DFT-r2SCAN run on CrCu8 (0 0 1) surface [I4/mmm], 5.4 Å film finished: surface energy = 1.69 J/m2
HSE12+SOC run on CN2NbTi2 [I4mm] finished: density of states within about 0.2 eV of the Fermi level = 0.256 states/eV per atom
r²SCAN+SOC run on BiCCaLa2 [P4/mmm], neutral vacant C site (Va_C), 30-atom cell, from the pure elements (remark: doubtful: it includes the strain energy of another functional's geometry) finished: formation energy = 1.21 eV
DFT-PBEsol run on CaSb2Zn2 [Amm2], Sn-on-Sb substitution (Sn_Sb) (8-fold site), 1 in 12 finished: substitution energy = 0.52 eV
DFT-PBEsol run on C4TaTi4V3 [R3m], Mg-on-Ti substitution (Mg_Ti) (site 2 of 2), 1 in 8 finished: substitution energy = 1.93 eV
PET-MAD-S 1.6 (machine-learned potential) run on Ca2Pt3Rh [R-3m], neutral vacant Ca site (Va_Ca), 24-atom cell, from the pure elements finished: formation energy = 3.27 eV
DFT-r2SCAN run on Ca2CoGe4Ru3 [P-4m2], neutral Co antisite on the Ru site (Co_Ru) (site 2 of 3), 30-atom cell, from the pure elements finished: formation energy = 0.32 eV
r²SCAN+rVV10 run on GaZr2 [P63/mmc] finished: volume = 19.8 Å³/atom [experiment: GaZr2 (I4/mcm): volume 20.39 Å³/atom (diffraction)]
PET-OMat-S (machine-learned potential) run on N4Nb2TaTi [P4mm] finished: volume = 10.7 Å³/atom
DFT (LDA) run on BiCuZn [F-43m] finished: density of states within about 0.4 eV of the Fermi level = 0.338 states/eV per atom
DFT-PBEsol run on BaCoO8Te2 (1 0 0) surface [C2/m], 4.2 Å film finished: magnetic moment = 0.08 μB/atom
DFT-r2SCAN run on Ca8CuNi3 [Pm] finished: mean distance from Ni to its 2 nearest neighbours = 2.359 Å, mean distance from Cu to its 2 nearest neighbours = 2.402 Å
DFT-PBEsol run on InCoTiSe3 [P21/m] finished: density of states within about 0.4 eV of the Fermi level = 0.510 states/eV per atom, spin polarisation near the Fermi level = -23.63 %, largest spin moment on one atom = 1.058 μB
PET-OMat-S (machine-learned potential) run on MgZnS2 [P-4m2], Ga substituting for Mg, 1 in 8 finished: substitution energy = 2.16 eV
r²SCAN+rVV10 run on FO4PV [P-1], neutral P antisite on the vanadium site (P_V) (site 2 of 2), 28-atom cell, from the pure elements finished: formation energy = 3.01 eV
r²SCAN+SOC run on C3Hf2Mo2 [P-1], neutral Hf interstitial (Hf_i), 35-atom cell finished: density of states within about 0.4 eV of the Fermi level = 0.373 states/eV per atom